First-principles data

## tetragonal PbTiO3 in P4mm, Se substituting for Ti, 1 in 8
DFT-HSE06 results
calculated widest gap near the Fermi level: 3.376 eV
calculated gap between filled and empty levels: 3.376 eV

## wolframite-type MgWO4, Ag_Mg defect, sublattice concentration 1/4
DFT-HSE06 results
calculated widest gap near the Fermi level: 1.995 eV
calculated gap between filled and empty levels: 1.405 eV
net spin moment of the cell: 1 μB
largest spin moment on one atom: 0.566 μB
experiment: undoped MgWO4 (wolframite, monoclinic, P2/c): band gap = 4.06 eV

## CaAl2O4 (calcium aluminum oxide) in P21/m, Cr_Al defect (site 2 of 2), sublattice concentration 1/8
DSH results
calculated widest gap near the Fermi level: 8.748 eV
calculated gap between filled and empty levels: 8.748 eV
net spin moment of the cell: 3 μB
largest spin moment on one atom: 2.909 μB

## PtS (platinum sulfide) in P42/m, Ga_Pt defect (site 3 of 3), sublattice concentration 1/16
DFT-HSE06 results
calculated widest gap near the Fermi level: 0.953 eV
calculated gap between filled and empty levels: 0.000 eV
experiment: undoped PtS (tetragonal, B17, P42/mmc): optical gap = 0.8 eV (polycrystal)

## ordered Mg0.2Zn0.8S0.8Te0.2 in R3m, Sb_S defect (site 3 of 4), sublattice concentration 1/16
DFT-PBEsol results
calculated widest gap near the Fermi level: 0.642 eV
calculated gap between filled and empty levels: 0.000 eV

## CuBC4N4 in P-43m, Ni substituting for B, 1 in 4
HSE12s results
calculated widest gap near the Fermi level: 3.789 eV
calculated gap between filled and empty levels: 0.000 eV
net spin moment of the cell: 1 μB
largest spin moment on one atom: 0.250 μB

## CdZnSSe in R3m, neutral Zn vacancy (site 2 of 4), 48-atom cell
B3LYP results
remark: doubtful: the moment doesn't fit the electron count, so bands are partly filled on this k-mesh
calculated widest gap near the Fermi level: 1.206 eV
calculated gap between filled and empty levels: 0.000 eV
net spin moment of the cell: 1 μB
largest spin moment on one atom: 0.300 μB
experiment: Cd0.5Zn0.5S0.5Se0.5 (wurtzite, P63mc): band gap = 2.45 eV (film, 300 K, optical transmission)

## Sn2Si4C5Ge in P2, neutral C-on-Ge antisite, 48-atom cell
DFT-HSE06 results
calculated widest gap near the Fermi level: 1.265 eV
calculated gap between filled and empty levels: 1.265 eV